DFT results

brookite (TiO2) (-1.5% biaxial strain in the (001) plane) was studied in PET-OMat-S (machine-learned potential), where its cell volume per atom equals 10.9 Å^3/atom. In the lab, unstrained TiO2 (Pbca) shows a volume of 10.72 Å³/atom (diffraction). NaAlHf2O6 (P4/mmm, No. 123) was studied in DFT-PBEsol, where its cell volume per atom equals 12.9 Å^3/atom. In2ScAlO6 (P4/mmm) was studied in SevenNet-l3i5 (machine-learned potential), where its cell volume per atom equals 11.9 Å^3/atom. Within DFT (r2SCAN), HfPt3Si4 (Pm) (+1.6% uniaxial strain along [100]) is found to have a cell volume per atom of 16.1 Å^3/atom. Within DFT-PBE, LaPdIn (P-62m, No. 189) is found to have a cell volume per atom of 24.6 Å^3/atom. HfPd4AuZn2 (R-3m, No. 166) was studied in PET-MAD-S 1.6 (machine-learned potential), where its cell volume per atom equals 15.7 Å^3/atom. Within MACE-MPA-0+D3(BJ) (machine-learned potential), YSc2In2N5 (R-3m, No. 166) is found to have a cell volume per atom of 12.4 Å^3/atom. Within DFT (r2SCAN), BaHfS3 (P63/mmc) is found to have a cell volume per atom of 25.5 Å^3/atom. Within DFT (LDA), SnSi7 (Pmm2) is found to have a cell volume per atom of 21.0 Å^3/atom. alpha-ZrSi (Pnma, No. 62) (-2.4% biaxial strain in the (001) plane) was studied in PET-MAD-S 1.6 (machine-learned potential), where its cell volume per atom equals 17.0 Å^3/atom. In the lab, unstrained ZrSi (Pnma) shows a volume of 17.41 Å³/atom (diffraction). W3Mo4 (Fmmm, No. 69) (-1.6% biaxial strain in the (001) plane) was studied in CHGNet 0.3.0 (machine-learned potential), where its cell volume per atom equals 15.9 Å^3/atom. AsAlO3 (R3m, No. 160) was studied in PBEsol+D3(BJ), where its cell volume per atom equals 10.9 Å^3/atom. Within AM05, Au3Ag2Sn (C2/m, No. 12) is found to have a cell volume per atom of 17.8 Å^3/atom. Within DFT-PBE, NaCl-type SnSe is found to have a cell volume per atom of 27.7 Å^3/atom. When it is measured, the volume is 27.27 Å³/atom (diffraction). Within DFT-PBEsol, Mg2Sn2GeO8 (C2/m) is found to have a cell volume per atom of 12.5 Å^3/atom. Within PET-OMat-S (machine-learned potential), NiHg4 (Im-3m, No. 229) is found to have a cell volume per atom of 23.7 Å^3/atom. Within DFT-PBEsol, W3Ta3Co7 (R3m, No. 160) is found to have a cell volume per atom of 12.8 Å^3/atom. WZn3 (Pm-3m, No. 221) was studied in DFT-PBEsol, where its cell volume per atom equals 13.8 Å^3/atom. Within DFT-PBEsol, alpha-LiH2N (at 4 GPa) is found to have a cell volume per atom of 6.9 Å^3/atom. In experiments on LiH2N (I-4) at ambient pressure, the volume is 8.13 Å³/atom (diffraction). Within MACE-MPA-0 (machine-learned potential), Ta3Nb2VN6 (P3, No. 143) is found to have a cell volume per atom of 11.0 Å^3/atom. MoCoAl10 (R-3, No. 148) (+0.8% biaxial strain in the (0001) plane) was studied in DFT-PBEsol, where its cell volume per atom equals 15.0 Å^3/atom. Within PET-OMAD-S (machine-learned potential), ordered Cd0.75Zn0.25Te (Cm, No. 8) (-1.5% biaxial strain in the (001) plane) is found to have a cell volume per atom of 32.2 Å^3/atom. Li2MnF6 (P42/mnm, No. 136) was studied in DFT-PBEsol, where its cell volume per atom equals 10.2 Å^3/atom. When Li2MnF6 (P-3m1) is measured, the volume is 10.44 Å³/atom (diffraction). Cu3Au-type PtCu3 was studied in rVV10, where its cell volume per atom equals 13.3 Å^3/atom.